Simulation summary

When half-Heusler titanium nickel tin (F$\bar{4}$3m, no. 216) is calculated with GGA-PBEsol, the Poisson's ratio (Hill) is 0.273, the v$_L$ (polycrystal) is 5.657 km s⁻¹, the S-wave velocity of the polycrystalline material is 3.160 km s⁻¹ and the elastic-constant Debye temperature T$_D$ is 408.6 K. Experimentally, it has a Poisson's ratio of 0.271 (half-Heusler, polycrystal, hot-pressed) and a Debye temperature of 417 K (calorimetric, low-temperature specific heat).